Computed values

formula & symmetry & case & method & remark & result & measured \\
\hline
orthorhombic Ni$_{3}$Cu$_{3}$Te (nickel copper telluride) & Amm2, orthorhombic & - & r²SCAN & - & E$_{f}$ -0.02 eV per atom & - \\
tetragonal Bi$_{3}$O$_{2}$SeSCl & I4mm, tetragonal & - & r²SCAN+rVV10 & - & compression modulus 65 GPa & - \\
triclinic TiTaO$_{4}$ (titanium tantalum oxide) & P$\bar{1}$, triclinic & - & r²SCAN+U & - & E$_{f}$ -3.24 eV per atom & - \\
orthorhombic Cu$_{3}$Sn$_{2}$O$_{5}$ (copper tin oxide) & Cmc2$_{1}$, orthorhombic & - & HSE06+D3 & - & D$_{calc}$ 7.35 g cm⁻³ & - \\
orthorhombic VCuCaOF$_{6}$ & Ima2, orthorhombic & - & r²SCAN & - & D$_{calc}$ 3.31 g cm⁻³; energy relative to competing phases 76 meV atom⁻¹; crystal binding energy relative to isolated atoms 4.85 eV per atom; total DOS at the Fermi energy 0.13 per eV per atom & - \\
tetragonal intermetallic Hf$_{3}$Co$_{4}$Pd$_{2}$In$_{3}$ & I4/mmm, tetragonal & - & r²SCAN & - & D$_{calc}$ 11.47 g cm⁻³; energy relative to competing phases -10 meV atom⁻¹; crystal binding energy relative to isolated atoms 4.90 eV per atom; total DOS at the Fermi energy 0.25 per eV per atom & - \\
tetragonal intermetallic Ni$_{4}$Pd$_{5}$Cu & P4/m, tetragonal & - & r²SCAN & - & net spin moment 0.49 μ_B/atom & - \\
monoclinic Ni$_{3}$InP$_{5}$ (nickel indium phosphide) & P2/m, monoclinic & - & r²SCAN+rVV10 & - & net spin moment 0.00 μ_B/atom & - \\
monoclinic AlRuO$_{3}$ (aluminum ruthenium oxide) & C2/c, monoclinic & - & r²SCAN & - & E$_{f}$ -2.09 eV per atom & - \\
MnP-type nickel germanide & - & - & r²SCAN & - & volume per atom 13.3 A^3/atom & volume = 13.40 Å³/atom (diffraction) \\
hexagonal SnMo$_{2}$Se$_{5}$ (tin molybdenum selenide) & P6$_{3}$mc, hexagonal & - & r²SCAN+rVV10 & - & volume per atom 23.5 A^3/atom & - \\
Cs2HgSnTe4 & I-42m, tetragonal & - & r²SCAN+rVV10 & - & rigidity modulus 10 GPa; Young's modulus of elasticity 26 GPa & - \\
tetragonal Zn$_{3}$VO$_{5}$ (zinc vanadium oxide) & I4$_{1}$/a, tetragonal & - & r²SCAN+U & - & volume per atom 11.3 A^3/atom & - \\
monoclinic CdOI$_{2}$ & P2$_{1}$/c, monoclinic & - & r²SCAN+rVV10 & - & D$_{calc}$ 5.61 g cm⁻³; energy relative to competing phases 19 meV atom⁻¹; crystal binding energy relative to isolated atoms 2.44 eV per atom & - \\
monoclinic Gd$_{5}$Ru$_{2}$O$_{12}$ (gadolinium ruthenium oxide) & C2/m, monoclinic & - & r²SCAN & - & net spin moment 0.00 μ_B/atom & - \\
SrFeVO5 & C2/c & - & r²SCAN+U & - & D$_{calc}$ 4.36 g cm⁻³ & - \\
SrHg & Pm-3m & - & r²SCAN & - & calculated band gap 0.00 eV & - \\
orthorhombic Ba$_{2}$Sm$_{2}$Mn$_{4}$O$_{11}$ (barium samarium manganese oxide) & Ibam, orthorhombic & - & HSE06 & 4f levels left out & calculated minimum direct band gap 3.04 eV & - \\
rhombohedral GdBrCl & R3m, rhombohedral & - & r²SCAN+rVV10 & - & E$_{f}$ -2.19 eV per atom & - \\
hexagonal intermetallic V$_{3}$In$_{2}$Sn$_{5}$ & P6/mmm, hexagonal & - & r²SCAN & - & volume per atom 27.4 A^3/atom & - \\
monoclinic ZrO$_{2}$ (zirconia) & P2$_{1}$/m, monoclinic & nonmagnetic calculation & r²SCAN+rVV10 & - & D$_{calc}$ 5.97 g cm⁻³; crystal binding energy relative to isolated atoms 7.67 eV per atom & ZrO2 (monoclinic, P21/c): cohesive energy = 7.562 eV per atom (0 K); ZrO2 (α, P21/c): density = 5.68 g/cm³ \\
orthorhombic Y$_{3}$GeO$_{7}$ & C222$_{1}$, orthorhombic & - & r²SCAN & - & compression modulus 160 GPa & - \\
Ti7B3 & Pmn21 & - & r²SCAN & - & D$_{calc}$ 4.58 g cm⁻³; energy relative to competing phases 11 meV atom⁻¹; crystal binding energy relative to isolated atoms 5.66 eV per atom; total DOS at the Fermi energy 0.62 per eV per atom & - \\
hexagonal CoNb$_{2}$N$_{3}$ (cobalt niobium nitride) & P$\bar{6}$2m, hexagonal & Ti as a dilute alloying solute & r²SCAN & - & solution energy of Ti on the Nb site -3.89 eV; solution energy of Ti on the Nb site at saturation 0.53 eV; misfit volume of substitutional titanium on the niobium sublattice -2.6 Å3 & - \\